formula & symmetry & observed & method & remark & total magnetic moment per atom [μ_B/atom] \\
\hline
EuGaGe & P-3m1 & - & r2SCAN & - & 0.00 \\
dichromium tritelluride (Cr$_2$Te$_3$) & P$\bar{3}$1c & net moment = 0.8 μB/atom (from magnetisation measurements) & r2SCAN & - & 1.21 \\
Zr5NbSn2 & P-4m2 & - & r2SCAN & the magnetic order is undecided & 0.26 \\
K$_5$Na$_3$S$_4$ (potassium sodium sulfide) & I$\bar{4}$2m & - & r2SCAN & - & 0.00 \\
RbBiCd$_2$Se$_4$ (rubidium bismuth cadmium selenide) & P$\bar{3}$m1 & - & r2SCAN & - & 0.00 \\
Th$_3$NbSn$_5$ intermetallic & P6$_3$/mcm & - & r2SCAN & - & 0.00 \\
trifluorosilane (SiHF$_3$) & R3m & - & rev-vdW-DF2 & - & 0.00 \\
Mn$_2$Fe$_3$Ni$_9$P$_7$ (manganese iron nickel phosphide) & P$\bar{6}$ & - & r2SCAN & the magnetic order is undecided & 0.37 \\
Sr$_2$CrTcO$_6$ (strontium chromium technetium oxide) & P4/mmm & - & r2SCAN & - & 0.00 \\
Ge3N4 & Cmmm & - & r2SCAN & - & 0.00 \\
LuRh3IrB4 & P21/m & - & r2SCAN & - & 0.00 \\
CdVBr$_6$ (cadmium vanadium bromide) & C2 & - & r²SCAN+rVV10 & the magnetic order is undecided & 0.12 \\
Mg2NiH4 & Imm2 & - & r2SCAN & - & 0.00 \\
zinc-blende GaSb & F-43m & - & HSEsol & - & 0.00 \\
RbAgCoF6 & P4/nmm & - & r²SCAN+U & - & 0.00 \\
CsKAu$_2$S$_4$ (cesium potassium gold sulfide) & P4/mnc & - & r2SCAN & - & 0.00 \\